Calculated properties

## H4B2O4 (tetrahydroxydiborane) (P2_1/c, #14)
rev-vdW-DF2 results
atomic volume: 8.8 Å³/atom
measured: volume = 8.98 Å³/atom (273 K, diffraction)

## Sb2O3 (antimony sesquioxide) (Fd-3m, #227)
r2SCAN results
atomic volume: 18.0 Å³/atom
measured: volume = 17.17 Å³/atom (diffraction)

## zinc aluminate spinel
AM05 results
atomic volume: 9.5 Å³/atom
measured: volume = 9.46 Å³/atom (diffraction)

## monoclinic potassium chlorate(V)
r2SCAN results
atomic volume: 17.1 Å³/atom
measured: volume = 17.05 Å³/atom (diffraction)

## YTe3 (Cmcm)
rev-vdW-DF2 results
atomic volume: 29.9 Å³/atom

## RhHo (Pm-3m, #221)
SCAN results
atomic volume: 19.0 Å³/atom
measured: volume = 19.44 Å³/atom (diffraction)

## zircon-type lutetium vanadate (I4_1/amd, #141)
r2SCAN results
atomic volume: 12.8 Å³/atom
measured: volume = 12.80 Å³/atom (298 K, diffraction)

## TiOBr (titanium(III) oxybromide) (Pmmn, #59)
LDA results
atomic volume: 16.8 Å³/atom
measured: volume = 18.77 Å³/atom (diffraction)

## BaPdI4O12 (P1, #1)
HSE06 results
atomic volume: 17.5 Å³/atom
measured: volume = 16.60 Å³/atom (293 K, diffraction)

## Nb4Sr5O15 (P-3c1, #165)
PBE0 results
atomic volume: 13.2 Å³/atom
measured: volume = 13.30 Å³/atom (293 K, diffraction)

## AlCl3 (aluminium trichloride) (C2/m, #12)
revPBE+D3 results
atomic volume: 22.0 Å³/atom
measured: volume = 22.09 Å³/atom (diffraction)

## alpha-bismuth orthotantalate
HSE06+D3 results
atomic volume: 13.4 Å³/atom
measured: volume = 13.72 Å³/atom (diffraction)